At the r2SCAN+U+rVV10 level, Sr3CuO2(O2)2 (space group P21/c) shows a computed band gap of 1.84 eV.
At the r2SCAN+rVV10 level, CsRb2VSe3S (space group Cmc21) shows a computed band gap of 1.65 eV.
At the r2SCAN level, CaAl3C2N (space group P63/mmc) shows a computed band gap of 1.21 eV.
According to HSE06, CaSr$_2$F$_6$ (space group P$\bar{3}$m1) has a computed band gap of 8.96 eV.
At the HSE06 level, Sn$_5$Cu$_3$Ir$_2$Zr$_4$Sc (space group C2) shows a computed band gap of 0.31 eV.
According to HSE06, TeO3 (space group R-3m) has a computed band gap of 2.34 eV. Measurements on TeO3 (VF3-type rhombohedral (phase I, beta-TeO3), R-3c) find a band gap of 3.25 eV (powder).
At the PBEsol level, Nb$_3$HfO$_6$ (space group R$\bar{3}$) shows a computed band gap of 0.99 eV.
According to HSE06, CeRb$_2$O$_3$ (space group C2/m) has a computed band gap of 4.02 eV.
According to HSE06, Ca8O7(O2) (space group Immm) has a computed band gap of 5.18 eV.
According to HSE06, Cd(NH$_3$)F$_2$·H$_2$O (space group Cm) has a computed band gap of 5.38 eV.
At the HSE06 level, TlIn₃Ga₄N₈ (space group P4̄, #81) shows a computed band gap of 1.19 eV.
At the r2SCAN level, TaTiB$_2$ (space group Amm2) shows a computed band gap of 0.00 eV.
According to HSE06, TiGaCsO$_4$ (space group Pna2$_1$) has a computed band gap of 5.96 eV.
According to r2SCAN, NaSr7Ir4Nb4O24 (space group R3) has a computed band gap of 0.00 eV.
According to HSE06, V$_{16}$Ta$_5$S$_{40}$ (space group Pm) has a computed band gap of 0.62 eV.
At the HSE06 level, silver tungsten sulfide (Ag$_2$WS$_4$) (space group I$\bar{4}$2m) shows a computed band gap of 2.20 eV.
At the HSE06 level, Sn$_2$Tl$_2$S$_5$ (space group C2/c) shows a computed band gap of 2.12 eV. Measurements on it find a band gap of 1.17 eV.
According to r2SCAN+rVV10, uranyl selenite (UO$_2$(SeO$_3$)) (space group P2$_1$/m) has a computed band gap of 2.40 eV.
According to HSE06, Cu$_2$Li$_2$SiTe$_3$Se (space group Pnma) has a computed band gap of 1.54 eV.
According to r2SCAN, RbGeB$_3$O$_7$ (space group Pna2$_1$) has a computed band gap of 5.49 eV.
At the HSE06 level, VSbO5 (space group P2/c) shows a computed band gap of 2.81 eV.
According to HSE06, Nb$_2$TaCuBa$_2$O$_{10}$ (space group P4/mmm) has a computed band gap of 1.97 eV.
According to r2SCAN, ilmenite-type ZnTiO3 (space group R-3) has a computed band gap of 3.48 eV. Measurements on it find a band gap of 3.06 eV.
At the HSE06 level, LaCeLuPN5 (space group Fmmm) shows a computed band gap of 1.82 eV.